Computed values

Within DFT-r2SCAN, LuCoSi2 (Cmcm) is found to have a volume per atom of 15.0 A^3/atom.

Within DFT-PBE, orthorhombic Cs2NaYBi2 (Ibam) is found to have a volume per atom of 45.0 A^3/atom.

Within DFT-r2SCAN, trigonal KEuPt2P2 (P-3m1) is found to have a volume per atom of 22.4 A^3/atom.

Measurements on FeS2 (Pa-3) find a volume of 13.24 Å³/atom (diffraction). Within DFT-r2SCAN, cubic FeS2 is found to have a volume per atom of 13.1 A^3/atom.

When NaTiF4 (Pbcn) is measured, the volume is 13.21 Å³/atom (diffraction). Within r2SCAN+U, monoclinic NaTiF4 (P21/c) is found to have a volume per atom of 13.3 A^3/atom.

Within r2SCAN+rVV10, tetragonal CsN3 (I4/mcm) is found to have a volume per atom of 21.0 A^3/atom.

Within r2SCAN+U, monoclinic KFe2SbO5 (P2/c) is found to have a volume per atom of 15.1 A^3/atom.

Within r2SCAN+rVV10, Ni6SiSe4 (I4/mmm) is found to have a volume per atom of 16.3 A^3/atom.